Calculated properties

* Nb2B [P-3m1]: SevenNet-0 (machine-learned potential) cell volume per atom 15.0 Å³/atom
* inverse perovskite Sc$_{3}$InC: PET-OMAD-S (machine-learned potential) cell volume per atom 18.3 Å³/atom
* dolomite-type CdMgC$_{2}$O$_{6}$: DFT-LDA cell volume per atom 9.9 Å³/atom; vs experiment: volume = 10.30 Å³/atom (diffraction)
* α-molybdenum diboride: DFT (PBE) cell volume per atom 8.8 Å³/atom; vs experiment: volume = 8.14 Å³/atom (diffraction)
* wurtzite zinc monoselenide: Stillinger-Weber (force field) cell volume per atom 22.8 Å³/atom; vs experiment: volume = 22.39 Å³/atom (diffraction)
* ordered Hf$_{0.25}$Zr$_{0.75}$C [Pm$\bar{3}$m, #221]: DFT (PBEsol) cell volume per atom 12.6 Å³/atom
* wurtzite zinc monosulfide [P6$_{3}$mc, #186], +1% biaxial strain in the (0001) plane: PBEsol+D3(BJ) cell volume per atom 19.0 Å³/atom; vs experiment: unstrained ZnS (P63mc): volume = 19.81 Å³/atom (diffraction)
* InBPSb [R3m, #160], +3% biaxial strain in the (0001) plane: vdW-DF-C09 cell volume per atom 23.2 Å³/atom
* CaCN$_{2}$ (calcium carbodiimide) [R$\bar{3}$m, #166]: r2SCAN meta-GGA cell volume per atom 14.6 Å³/atom; vs experiment: volume = 14.54 Å³/atom (diffraction)
* AlBAs$_{2}$ [R3m, #160], at 15 GPa: PET-OMat-S (machine-learned potential) cell volume per atom 16.3 Å³/atom
* AlB2-type scandium diboride [P6/mmm, #191], at 20 GPa: r2SCAN meta-GGA cell volume per atom 9.3 Å³/atom; vs experiment: ScB2 (P6/mmm) at ambient pressure: volume = 10.08 Å³/atom (diffraction)
* LiCdPS4 [I-4]: DFT-LDA cell volume per atom 21.7 Å³/atom